DFT results

Measurements on undoped YVO4 (I41/amd) find a band gap of 3.8 eV. Within DFT (LDA), Ti on the vanadium site in scheelite-type YVO₄ (sublattice concentration 1/4) is found to have a calculated widest gap in the density of states around E_F of 2.598 eV and a calculated E_gap (HOMO-LUMO) of 0.000 eV.
Within DFT-HSE06, Ge on the W site in scheelite-type BaWO₄ (I4₁/a, No. 88) (25% Ge doping) is found to have a calculated widest gap in the density of states around E_F of 4.006 eV, a calculated E_gap (HOMO-LUMO) of 1.799 eV, a net spin magnetization integrated over the cell of 2 Bohr magnetons and a highest spin magnetic moment among all atomic sites of 0.664 Bohr magnetons.
Within DFT-HSE06, Ga4TiO8 (P-1) is found to have a calculated widest gap in the density of states around E_F of 4.230 eV and a calculated E_gap (HOMO-LUMO) of 4.230 eV.
Measurements on undoped ZnO (zinc blende, F-43m) find a band gap of 3.27 eV. Within SCAN0, Sn on the Zn site in zinc oxide (ZnO) (F4̄3m, No. 216) (sublattice concentration 1/16) is found to have a calculated widest gap in the density of states around E_F of 2.475 eV and a calculated E_gap (HOMO-LUMO) of 2.475 eV.
beryllium iron silicide (Be₄FeSi) (F4̄3m, No. 216) was studied in MS2, where its calculated widest gap in the density of states around E_F equals 0.701 eV and its calculated E_gap (HOMO-LUMO) equals 0.701 eV.
Within DFT-HSE06, Sr on the Ca site in orthorhombic CaGeO₃ perovskite (sublattice concentration 1/8) is found to have a calculated widest gap in the density of states around E_F of 3.697 eV and a calculated E_gap (HOMO-LUMO) of 3.697 eV.
GeSiN₂O (Pmm2, No. 25) was studied in DFT-r2SCAN, where its calculated widest gap in the density of states around E_F equals 4.353 eV and its calculated E_gap (HOMO-LUMO) equals 4.353 eV.
When InSb (F-43m) is measured, the band gap is 0.17 eV (sphalerite, 300 K, direct). zinc-blende InSb was studied in HSEsol, where its calculated widest gap in the density of states around E_F equals 0.515 eV and its calculated E_gap (HOMO-LUMO) equals 0.515 eV.
In the lab, GaSe (R3m) shows a band gap of 2.0 eV. γ-GaSe (R3m, No. 160) was studied in rev-vdW-DF2, where its calculated widest gap in the density of states around E_F equals 0.651 eV and its calculated E_gap (HOMO-LUMO) equals 0.651 eV.
Within GW (G0W0 from r2SCAN), SnSi7Ge8 (Amm2) is found to have a calculated widest gap in the density of states around E_F of 0.858 eV and a calculated E_gap (HOMO-LUMO) of 0.858 eV.
Within r2SCAN+D4, Si5C7 (Pm) is found to have a calculated widest gap in the density of states around E_F of 0.778 eV and a calculated E_gap (HOMO-LUMO) of 0.778 eV.
Within DFT-HSE06, PtSi₃P₂ (P1, No. 1) is found to have a calculated widest gap in the density of states around E_F of 1.013 eV and a calculated E_gap (HOMO-LUMO) of 1.013 eV.
A neutral Ge vacancy in MgGeP2O8 (C2/m) (48-atom cell) was studied in DFT-HSE06, where its calculated widest gap in the density of states around E_F equals 3.279 eV, its calculated E_gap (HOMO-LUMO) equals 0.333 eV, its net spin magnetization integrated over the cell equals 4 Bohr magnetons and its highest spin magnetic moment among all atomic sites equals 0.678 Bohr magnetons.
ReSi₁₁N₁₆ (P1, No. 1) was studied in DFT-HSE06, where its calculated widest gap in the density of states around E_F equals 1.763 eV and its calculated E_gap (HOMO-LUMO) equals 1.763 eV.
Cd₃Zn₃S₂Se₄ (P3m1, No. 156) was studied in DFT-HSE06, where its calculated widest gap in the density of states around E_F equals 1.777 eV and its calculated E_gap (HOMO-LUMO) equals 1.777 eV.
I substituting for Se (site 1 of 3) in Cd4Hg2S3Se3 (Pmm2) (1 in 6) was studied in TASK, where its calculated widest gap in the density of states around E_F equals 1.185 eV and its calculated E_gap (HOMO-LUMO) equals 0.000 eV.
Measurements on undoped LuVO4 (I41/amd) find a band gap of 3.8 eV (single crystal). Within DFT-PBEsol, Ba substituting for Lu in scheelite-type LuVO4 (I41/a) (1 in 4) is found to have a calculated widest gap in the density of states around E_F of 2.506 eV and a calculated E_gap (HOMO-LUMO) of 0.000 eV.
A sheet of InGa₃Se₃S was studied in DFT-HSE06, where its calculated widest gap in the density of states around E_F equals 2.693 eV and its calculated E_gap (HOMO-LUMO) equals 2.693 eV.
As on the Ni site in barium nickel oxide (BaNiO₃) (P6₃mc, No. 186) (sublattice concentration 1/6) was studied in DFT-HSE06, where its calculated widest gap in the density of states around E_F equals 1.369 eV, its calculated E_gap (HOMO-LUMO) equals 1.150 eV, its net spin magnetization integrated over the cell equals 1 Bohr magnetons and its highest spin magnetic moment among all atomic sites equals 0.799 Bohr magnetons.
In experiments on undoped Ag3PS4 (Pmn21), the band gap is 2.43 eV (powder, diffuse reflectance). Within DFT-HSE06, Co on the Ag site (site 2 of 2) in Ag₃PS₄ (Pmn2₁, No. 31) (sublattice concentration 1/12) is found to have a calculated widest gap in the density of states around E_F of 1.676 eV, a calculated E_gap (HOMO-LUMO) of 1.676 eV, a net spin magnetization integrated over the cell of 2 Bohr magnetons and a highest spin magnetic moment among all atomic sites of 1.907 Bohr magnetons.
Measurements on Si0.5Ge0.5 (alloy, amorphous) find an optical gap of 1.45 eV (film, hydrogenated a-Si,Ge:H, about 50 at.% Ge, glow discharge, Tauc plot). Within DFT-HSE06, Sb on the Ge site (next to 3 Ge and 1 Si) in SiGe (Cmc2₁, No. 36) (sublattice concentration 1/18) is found to have a calculated widest gap in the density of states around E_F of 0.698 eV and a calculated E_gap (HOMO-LUMO) of 0.000 eV.
P on the N site in magnesium hafnium nitride (MgHfN₂) (R3̄m, No. 166) (sublattice concentration 1/14) was studied in DFT-HSE06, where its calculated widest gap in the density of states around E_F equals 1.809 eV and its calculated E_gap (HOMO-LUMO) equals 1.809 eV.
Within TASK, a neutral As vacancy defect (next to 1 Al and 3 In) in indium aluminum arsenide (In₂AlAs₃) (P2₁, No. 4) (supercell size: 48 atoms) is found to have a calculated widest gap in the density of states around E_F of 0.972 eV and a calculated E_gap (HOMO-LUMO) of 0.000 eV.
Within DFT-HSE06, a neutral Fr vacancy (site 2 of 2) in Fr3TeSe (P3) (30-atom cell) is found to have a calculated widest gap in the density of states around E_F of 1.544 eV and a highest spin magnetic moment among all atomic sites of 0.176 Bohr magnetons.